DFT results

Crystal, Symmetry, expt., Theory, Remark, Mean atomic volume [Å³/atom]
wolframite-type manganese(II) molybdate, -, MnMoO4 (C2/m): volume 14.23 Å³/atom (diffraction), HSE06+D3, D3 may have made this false, 11.1
Co2MnGe, Fm-3m, -, optB88-vdW, -, 11.7
Ni2TiAl, Fm-3m, -, B3LYP, -, 12.8
α-V2O5, Pmmn, "volume 12.80 Å³/atom (292 K, diffraction)", SCAN, -, 12.5
L12 FePd3, Pm-3m, -, r2SCAN+rVV10, -, 14.2
SrHI3O9, P21/c, -, revPBE, it relaxed far from the starting structure, 17.6
RbSn2Br5, I4/mcm, -, revPBE, -, 40.2
NbN (niobium(III) nitride), Fm-3m, volume 10.50 Å³/atom (diffraction), revTPSS, -, 10.7
antifluorite disodium selenide, Fm-3m, volume 26.31 Å³/atom (diffraction), vdW-DF-cx, -, 26.7
TlAsS2, P21/c, volume 25.73 Å³/atom (diffraction), optB86b-vdW, -, 25.9
Cd4As2I3, Pa-3, volume 30.46 Å³/atom (diffraction), OFR2, -, 30.4
Pb, Fm-3m, volume 30.33 Å³/atom (diffraction), hybrid DFT (HSE06), -, 30.9
wurtzite cadmium(II) selenide, P63mc, volume 28.05 Å³/atom (diffraction), "PET-OMATPES (a learned potential that was trained on r2SCAN), at its own relaxed structure and not DFT's", -, 29.0
β-cesium sulphate, -, volume 20.13 Å³/atom (diffraction), rev-vdW-DF2, -, 20.0
Ba2In2Se5, Pbca, volume 30.57 Å³/atom (diffraction), optB88-vdW, -, 31.3
Be2C (diberyllium carbide), Fm-3m, volume 6.77 Å³/atom (diffraction), DFT (PBE), -, 6.8
K2Ce(PO4)2, I41/amd, volume 15.86 Å³/atom (diffraction), LAK, -, 16.1
monoclinic CuO, C2/c, volume 10.13 Å³/atom (diffraction), revTPSS, -, 10.6
rhombohedral dibismuth tritelluride, R-3m, volume 33.87 Å³/atom (diffraction), "MACE-MPA-0 (a learned potential that was trained on PBE), at its own relaxed structure and not DFT's", -, 36.2
FeB-type zirconium monosilicide, -, volume 17.41 Å³/atom (diffraction), r2SCAN0, -, 17.4
molybdite (molybdic anhydride), -, volume 12.68 Å³/atom (diffraction), PBE+D3, D3 may have made this false, 13.1
BiCu3S3, P212121, volume 19.26 Å³/atom (diffraction), HSE06+D3, -, 17.7
BiSbTeSe2, R3m, -, RPBE, it relaxed far from the starting structure, 38.5
spodumene (LiAlSi2O6), -, "volume 9.71 Å³/atom (54 K, diffraction)", r2SCAN+rVV10, -, 9.7